Formula & Space group & System & Functional & Remark & Result & observed \\
\hline
Cd1 Mg3 Se6 Zn2 & P31m & - & PBEsol & - & minimum optical phonon frequency ω_min at the Γ point (imaginary modes negative) 45.75 cm-1; orientationally averaged electronic relative permittivity εr,∞ 6.006; isotropically averaged refractive index n(λ → ∞) 2.451 & - \\
MoSe2 & - & sheet, +3% biaxial strain in its plane & MS2 & - & minimum optical phonon frequency ω_min at the Γ point (imaginary modes negative) 164.9 cm-1 & - \\
As3 H1 Sr5 & P63/mcm & - & PBEsol & - & heat of formation -1.08 eV atom⁻¹ & - \\
As1 Cd1 P1 Ti1 & R3m & ε_biax = +1% in the (0001) plane & PET-MAD-S 1.6 (machine-learned potential) & - & atomic volume 24.8 Å3/atom & - \\
Mo1 Nb1 & Cmmm & - & PBEsol & - & bulk modulus B 232 GPa & - \\
C2 Ti1 V1 & R-3m & - & PBEsol & - & unit-cell parameter a 2.974 Å; length of lattice vector c 14.61 Å; mass density 5.468 g/cm^3; average nearest-neighbor distance 2.093 Å & - \\
NaMgBi & P4/nmm & - & PBEsol+D3(BJ)-ATM & - & atomic volume 26.9 Å3/atom & - \\
zinc sulphide & P63/mmc & - & PBE & - & heat of formation -0.47 eV atom⁻¹ & ZnS (zinc blende, F-43m): formation enthalpy -203 kJ/mol, or -1.05 eV/atom (298 K) \\
W3Ta4 & R-3m & - & PET-OMat-S (machine-learned potential) & - & heat of formation 0.30 eV atom⁻¹ & - \\
Nb2 Se5 Te3 W2 & Pm & - & PBE+D3(BJ) & - & average DOS within approximately ±0.4 eV of the Fermi level 0.444 states/eV per atom & - \\
titanium dioxide & P42/mnm & cell parameters taken from SnO2 & PBEsol & doubtful & me* 1.08 mₑ & unstrained TiO2 (anatase, I41/amd): electron mass 1 m_e (smallest effective mass, slightly oxygen-deficient) \\
wurtzite GaAs & P63mc & - & PET-OMat-S (machine-learned potential) & without LO-TO splitting & highest optical phonon frequency at Γ 252 cm-1 & GaAs (P63mc): highest zone-centre phonon 267 cm⁻¹ (nanostructure, Raman scattering at room temperature) \\
Ba2SnPbO6 & P4/mmm & - & r2SCAN & doubtful & average DOS within approximately ±0.2 eV of the Fermi level 0.018 states/eV per atom & - \\
rock-salt boron nitride & - & - & HSE06 & - & calculated smallest valence-to-conduction band gap at the same k-point 7.239 eV & BN (hexagonal (layered), P63/mmc): smallest direct gap 6.42 eV (film, 300 K, photocurrent excitation spectroscopy) \\
LaYSc2O6 & R32 & - & vdW-DF-C09 & - & hole eff. mass (directional harmonic avg.) 0.821 mₑ & - \\
Br1 Cd1 N1 Zn1 & R3m & - & PET-OMat-S+D3(BJ) (machine-learned potential) & - & atomic volume 16.6 Å3/atom & - \\
S3 Se4 Sn4 Te1 & - & two-dimensional (2D) nanosheet & HSE06 & - & calculated E_gap 1.36 eV & - \\
Mo1 Se1 Te1 & P-6m2 & - & rev-vdW-DF2 & - & calculated smallest valence-to-conduction band gap at the same k-point 0.596 eV & - \\
Mg2Ti3O8 & P63mc & +1.5% uniaxial strain along [0001] & rigid-ion Morse (force field) & - & total energy per atom referenced to zero strain 1.092 meV atom⁻¹; uniaxial stress (tension positive) 2.108 GPa & - \\
SnGeO2 & P4/nmm & - & rVV10 & - & atomic volume 16.8 Å3/atom & - \\
La1 Nb2 O8 Y1 & C2 & uniaxial [010] strain of -0.5% & PBE & - & longest La–neighbour distance in the first coordination sphere 2.515 Å; average Poisson strain 0.085 % & - \\
T′-La2PdO4 & I4/mmm & at 2 GPa & PBE & - & atomic volume 14.9 Å3/atom & La2PdO4 (I4/mmm) at ambient pressure: volume 14.82 Å³/atom (diffraction) \\
CdI2-type palladium ditelluride & - & ε_biax = -1% in the (0001) plane & PBEsol & - & atomic volume 23.7 Å3/atom & unstrained PdTe2 (P-3m1): volume 23.90 Å³/atom (113 K, diffraction) \\
Al2 Mg1 S2 Se2 & R-3m & (0001)-plane biaxial strain: -2.4%, cell clamped out of plane & LDA & - & me* 0.42 mₑ & - \\